Benchmark for (C12H14N2)Cl2 (P-1)

Volume. Calculations give 9.72 Å³/atom with r²SCAN+rVV10. Measurements give 10.29 Å³/atom (173 K, diffraction), 9.93 Å³/atom (diffraction) and 9.91 Å³/atom (120 K, diffraction).